Relaxed structures from a DFT study of Ga on Ti's site in TiO2 (I41/amd)

They can include metastable forms and reference structures, such as a clean host or a free molecule. Learned potentials proposed many of the starting structures, and made any amorphous part.

A periodic cell (GaO48Ti23, charge +1), relaxed in r2SCAN with forces of up to 0.35 eV/Å left:
72
Lattice="0 0 9.58 -7.5551 7.5551 0 -9.4438 -1.8888 4.79" pbc="T T T"
Ti -3.723 2.837 1.197
Ti -7.727 6.455 1.19
O -5.669 2.814 1.619
O -9.488 6.742 1.583
O -7.575 2.774 3.212
O -3.764 2.827 3.176
O -7.582 6.496 3.166
O -11.334 6.575 3.16
Ti -5.651 -0.918 3.588
Ti -9.464 2.797 3.636
Ti -5.647 2.841 3.565
Ti -9.487 6.608 3.639
O -1.891 0.928 4.013
O -5.681 0.953 3.986
O -13.188 4.729 3.978
O -9.465 4.687 3.982
O -5.679 4.724 3.985
O -9.453 0.773 4.167
O -5.594 -0.909 5.552
O -13.323 2.865 5.592
O -9.477 2.854 5.579
O -5.63 2.851 5.576
O -9.46 6.599 5.575
O -8.747 -1.212 5.754
Ti -13.111 4.771 5.936
Ti -5.698 0.965 5.987
Ti -1.936 0.951 6.004
Ti -9.408 4.687 5.981
Ti -5.629 4.685 5.978
Ga -9.404 1.019 6.061
O -15.327 5.3 6.221
O -11.317 0.846 6.379
O -7.52 1.041 6.418
O -3.777 0.987 6.393
O -11.346 4.734 6.368
O -7.558 4.727 6.403
O -13.366 4.692 7.836
O -9.442 0.949 7.993
O -5.664 0.938 7.981
O -1.897 0.904 7.985
O -9.488 4.665 7.968
O -5.681 4.731 7.973
Ti -11.314 0.924 8.378
Ti -7.547 0.969 8.375
Ti -3.78 0.955 8.381
Ti -11.361 4.69 8.384
Ti -7.559 4.691 8.358
Ti -15.192 4.754 8.461
O -7.577 -0.927 8.801
O -11.397 2.831 8.782
O -7.56 2.841 8.814
O -3.762 2.845 8.793
O -11.384 6.59 8.761
O -7.696 6.587 8.815
O -3.831 0.942 10.348
O -15.147 4.727 10.347
O -11.329 4.718 10.348
O -11.318 0.942 10.37
O -7.569 0.94 10.39
O -7.485 4.683 10.399
Ti -11.384 6.623 10.729
Ti -7.539 -0.927 10.771
Ti -11.318 2.82 10.787
Ti -7.546 2.778 10.826
O -9.442 -0.928 11.211
O -5.673 -0.924 11.158
O -9.452 2.835 11.203
O -13.225 2.874 11.189
O -7.527 -1.035 12.739
O -11.336 2.767 12.774
Ti -9.408 -0.99 13.101
Ti -13.236 2.839 13.188

A periodic cell (GaO48Ti23, charge +1), relaxed in r2SCAN with forces of up to 0.27 eV/Å left:
72
Lattice="0 0 9.58 -7.5551 7.5551 0 -9.4438 -1.8888 4.79" pbc="T T T"
Ti -3.735 2.804 1.205
Ti -7.534 6.69 1.19
O -5.653 2.877 1.627
O -9.429 6.668 1.582
O -7.501 2.743 3.202
O -3.756 2.82 3.203
O -11.334 6.636 3.171
O -7.547 6.623 3.16
Ti -5.678 -0.944 3.593
Ti -5.584 2.828 3.624
Ti -9.267 2.998 3.603
Ti -9.453 6.667 3.559
O -10.053 1.186 3.775
O -5.636 0.95 4.006
O -1.914 0.943 3.985
O -13.117 4.695 3.983
O -5.662 4.736 4.025
O -9.538 4.769 3.971
O -9.437 -0.817 5.436
O -9.319 2.867 5.547
O -5.669 -0.956 5.566
O -13.239 2.83 5.597
O -5.606 2.86 5.603
O -9.419 6.601 5.562
Ti -5.725 0.941 5.98
Ti -1.933 0.916 5.991
Ga -9.479 1.016 6.032
Ti -13.201 4.718 5.968
Ti -9.443 4.721 6.012
Ti -5.641 4.748 5.989
O -11.347 0.996 6.405
O -7.558 0.972 6.373
O -3.792 0.955 6.385
O -11.319 4.72 6.406
O -15.102 4.787 6.387
O -7.508 4.762 6.411
O -9.44 0.94 7.993
O -5.688 0.897 7.965
O -1.931 0.852 7.954
O -13.218 4.685 7.972
O -9.438 4.704 7.977
O -5.656 4.735 8.012
Ti -11.298 0.925 8.379
Ti -7.573 0.918 8.366
Ti -3.823 0.929 8.368
Ti -15.106 4.734 8.383
Ti -7.596 4.685 8.394
Ti -11.37 4.75 8.401
O -7.542 6.619 8.749
O -7.548 -0.946 8.802
O -11.312 2.827 8.819
O -7.51 2.843 8.792
O -3.853 2.796 8.807
O -11.359 6.594 8.786
O -11.276 0.921 10.361
O -3.79 0.931 10.368
O -7.581 0.969 10.368
O -15.059 4.729 10.388
O -11.33 4.723 10.385
O -7.526 4.778 10.357
Ti -11.239 2.791 10.706
Ti -7.569 -0.916 10.794
Ti -7.49 2.849 10.757
Ti -11.345 6.606 10.789
O -9.453 -0.961 11.162
O -5.681 -0.936 11.196
O -9.409 2.983 11.199
O -13.069 2.855 11.334
O -7.584 -0.846 12.784
O -11.082 2.188 12.918
Ti -9.503 -1.055 13.127
Ti -13.34 2.782 13.226
